crystal  symmetry  case  experiment  functional  remark  computed bandgap [eV]
C15 ZrMo2  Fd-3m  +1.6% biaxial strain in the (001) plane, other dimensions held  unstrained ZrMo2 (Laves, Fd-3m): band gap = 0 eV (a metal, no gap)  r²SCAN  -  0.00
ScZnInO4  R3m  +2.25% (11-20) biaxial strain  -  mBJ  -  3.18
gamma-InSe  R3m  -  band gap = 1.25 eV (γ, single crystal, 298 K, PL peak energy, exfoliated multilayer flake about 20 nm thick, photoluminescence)  HSE  -  1.01
wurtzite MnO  -  ferromagnetic order  MnO (Fm-3m): band gap = 3.6 eV  AM05  -  0.00
Sn3SSe5  P3m1  +2% (0001) biaxial strain, out-of-plane dimension fixed  unstrained Sn3SSe5 (alloy, P-3m1): optical gap = 1.41 eV (300 K, piezoreflectance)  HSE06@PBE  -  1.06
Ba2PtAuAs2  P-6m2  +1.5% (11-20) biaxial strain  -  GGA-PBE  -  0.00
BiI2  I4/mmm  -  -  PBE+D3(BJ)  -  0.00
SrSnO3  Imma  -  SrSnO3 (Pnma): band gap = 4.1 eV  r²SCAN  -  2.52
K5NaSe3  P-62m  -  -  HSE  -  2.00
Ruddlesden-Popper Sr2MoO4  -  -  band gap = 0 eV (a metal, no gap)  GGA-PBEsol  -  0.00
Fe2NiSi  F-43m  -  -  GGA-PBEsol  -  0.00
Bi2Te3  R-3m  +2% (0001) biaxial strain  unstrained Bi2Te3 (R-3m): band gap = 0.15 eV (0 K)  PBEsol+D3(BJ)  doubtful: the gap is so narrow that the bands may be crossed or inverted  0.08
MnAs  Fm-3m  -  MnAs (P63/mmc): band gap = 0 eV (a metal, no gap)  GGA-PBEsol  -  0.00
MnIrGa2  P4/mmm  -  -  BLYP  -  0.00
LaNbO4  P-4m2  -  LaNbO4 (monoclinic fergusonite, C2/c): band gap = 4.35 eV (powder, UV-vis diffuse reflectance)  HSEsol  -  2.71
GeSi3O8  C2  uniaxial strain ∥ [010]: +1.6%  -  HSE06@PBE  -  6.81
LuTaO4  P2/c  -  -  HSEsol  -  5.91
Ge2ZrHfO6  Pmm2  -  -  r²SCAN  -  1.67
TaTiSi2  Cmmm  -3% biaxial strain in the (001) plane  -  r²SCAN  -  0.00
spinel CdY2Se4  -  +0.75% [110]/[001] shear strain  -  GLLB-SC  -  1.64
NaS  F-43m  -  -  TPSS  -  0.00
Cs2RbSn3I9  P-3m1  -  -  HSE06@PBE  -  0.77
MgZnO2  P-4m2  -0.8% (110) biaxial strain  Mg0.5Zn0.5O (alloy): band gap = 4.5 eV (film, metastable solid solution)  WC  -  1.80
marcasite-type FeSe2  Pnnm  -  band gap = 0.9 eV  GGA-PBEsol  doubtful  0.24
Pd3Ni3Zn2N2  P4mm  -  -  GGA-PBEsol  -  0.00
NaMnH4  Cmmm  -  -  GGA-PBEsol  -  0.00
In2AlP2As  P3m1  -  -  GGA-PBE  -  0.49
LaTiGe  P4/nmm  -  -  r²SCAN  -  0.00
PbO  Pmn21  -  PbO (phase not stated): band gap = 2.76 eV  PBE0  -  3.26
WMoS3Te  P3m1  +3% (0001) biaxial strain, out-of-plane dimension fixed  -  HSE  doubtful: the step to a band edge, which was taken from another method's bands, may not hold here  0.00
SnSi3C4  P-43m  uniaxial strain ∥ [111]: -2.4%  -  GW (G₀W₀@PBE)  -  2.31
NbReS3Te  P3m1  -  -  LDA (VWN)  -  0.00